| Compound | Space group | System | Functional | Remark | Result | experiment |
|---|---|---|---|---|---|---|
| 2H-AlN | - | - | GGA-PBE | - | conduction-band effective mass 0.42 m_e | - |
| L10 PdZn | P4/mmm | - | r2SCAN meta-GGA | - | ρ(300 K) 3.9 μΩ-cm | - |
| 2H-ZnS | - | at a pressure of 2.5 GPa | DFT-LDA | - | conduction-band effective mass 0.18 m_e | ZnS (P63mc) at ambient pressure: electron mass 0.28 m_e (experimental value quoted from Madelung's 1992 compilation) |
| AlBAs₂ | P4̄m2 | biaxial ε∥ = +1%, (001) plane | GGA-PBEsol | - | aggregate compressional wave velocity VP 6.346 km/s; shear sound speed (polycrystalline) 3.784 km/s; Debye temperature ΘD from the average sound velocity 474.1 K | - |
| TaSi₂C₃ | P3m1 | - | GGA-PBEsol | - | B0 214 GPa | - |
| Cd₃STe₂ | I4̄m2 | - | HSE06@PBE | - | theoretical minimum direct band gap 1.305 eV | - |
| HgZn₂Te₃ | I4̄m2 | - | GGA-PBEsol | - | hole eff. mass (directional harmonic avg.) 0.086 m_e; arithmetic mean of the Voigt and Reuss shear moduli 19.91 GPa; E_Hill 52.39 GPa; C11 78.25 GPa; C12 24.42 GPa | - |
| TiSiC₂ | P4̄m2 | - | GGA-PBEsol | - | hole eff. mass (directional harmonic avg.) 1.182 m_e; arithmetic mean of the Voigt and Reuss shear moduli 57.25 GPa; E_Hill 156.0 GPa; C11 357.8 GPa; C12 67.35 GPa | - |
| hcp Ti | - | biaxial ε∥ = +0.8%, (0001) plane | GFN1-xTB (tight binding) | without LO-TO splitting | highest optical phonon frequency at Γ 302 cm^-1 | - |
| B3 MgS | - | - | GW (G0W0 from PBEsol) | - | theoretical minimum direct band gap 5.070 eV | - |
| rhombohedral NaN₃ | - | - | SevenNet-l3i5+D3(BJ) (machine-learned potential) | - | B0 32 GPa | NaN3 (C2/m): bulk modulus 17.56 GPa (equation of state) |
| RbO3Cl | R3m | - | SevenNet-l3i5+D3(BJ) (machine-learned potential) | - | volume per atom 17.8 Å^3/atom | volume 17.51 Å³/atom (diffraction) |
| wurtzite GaP | P6₃mc | - | rSCAN | - | hole eff. mass (directional harmonic avg.) 0.275 m_e | GaP (cubic, F-43m): hole mass 0.6 m_e |
| Ca₂PI | R3̄m | - | GGA-PBEsol | - | theoretical band-gap energy 1.48 eV | - |
| InAl₂N₂As | I4̄m2 | - | PET-OMat-S (machine-learned potential) | - | B0 110 GPa | - |
| VWC | Pmn21 | - | GGA-PBEsol | - | ρ(300 K) 17.9 μΩ-cm | - |
| zinc blende GaAs | - | - | GGA-PBEsol | - | hole eff. mass (directional harmonic avg.) 0.060 m_e | hole mass 0.47 m_e (zincblende, 300 K) |
| AlB2-type YB₂ | - | - | r2SCAN meta-GGA | - | B0 167 GPa | - |
| Cs₂PtC₂ | P3̄m1 | - | HSE06 hybrid DFT | - | theoretical band-gap energy 1.85 eV | - |
| LiAlSi | F-43m | +2% biaxial strain in the (110) plane | DFT-LDA | - | lowest zone-center optical phonon frequency (negative if imaginary) 344.3 cm^-1 | - |
| B11 TiCu | - | biaxial ε∥ = +3%, (001) plane | GGA-PBE | - | average DOS within approximately ±0.2 eV of the Fermi level 0.619 states/eV per atom; ⟨vF⟩ 3.603 10⁵ m/s; E_strained − E_unstrained 11.36 meV/atom; avg. in-plane stress (+ = tension) 4.937 GPa | - |
| Ti₃AlB | Pm3̄m | - | TPSS | - | theoretical band-gap energy 0.00 eV | - |
| ordered Sc₀.₇₅Al₀.₂₅N | I4/mmm | biaxial ε∥ = -1%, (001) plane | optB88-vdW | doubtful | conduction-band effective mass 0.22 m_e | - |
| AuZnAs | F4̄3m | - | WC | - | average DOS within approximately ±0.2 eV of the Fermi level 0.271 states/eV per atom; ⟨vF⟩ 7.529 10⁵ m/s | - |
| rock salt SrS | - | - | HSE06 hybrid DFT | - | theoretical minimum direct band gap 3.918 eV | smallest direct gap 4.83 eV (NaCl type, single crystal, 2 K, direct gap at X point) |
| 2H-SnS₂ | P3̄m1 | +1.5% (0001) biaxial strain, out-of-plane dimension fixed | MACE-MPA-0+D3(BJ) (machine-learned potential) | - | E_strained − E_unstrained 5.664 meV/atom; avg. in-plane stress (+ = tension) 2.606 GPa | - |
| InAlSb2 | P3m1 | - | r2SCAN0 | - | theoretical band-gap energy 2.10 eV | - |
| rock salt YS | - | - | LDA (VWN) | - | average DOS within approximately ±0.2 eV of the Fermi level 0.439 states/eV per atom; ⟨vF⟩ 9.017 10⁵ m/s | - |
| hcp Mg | - | biaxial ε∥ = +4.5%, (101̄0) plane | GGA-PBE | without LO-TO splitting | highest optical phonon frequency at Γ 213 cm^-1 | unstrained Mg (hcp, P63/mmc): highest zone-centre phonon 7.23 THz (290 K, Γ3+ mode, from force-constant fit to measured phonon data) |
| AuIn₂ | Fm3̄m | under uniaxial strain of -0.5% in the [001] direction | PBE+D3(BJ) | - | average DOS within approximately ±0.2 eV of the Fermi level 0.347 states/eV per atom; ⟨vF⟩ 11.45 10⁵ m/s; E_strained − E_unstrained 0.054 meV/atom; uniaxial tensile stress (negative in compression) -0.199 GPa | - |
| SrAl₂Ge₂ | P3̄m1 | - | GGA-PBEsol | doubtful | free-carrier plasma energy averaged over all directions 1.748 eV; Drude plasma frequency for light polarized in the basal plane 1.999 eV; ωp ∥ c 1.080 eV; product of resistivity and electron mean free path along the c direction 173.3 10⁻¹⁶ Ω m² | - |
| BaPb3Se4 | Pm-3m | - | HSE06 hybrid DFT | - | theoretical band-gap energy 1.06 eV | - |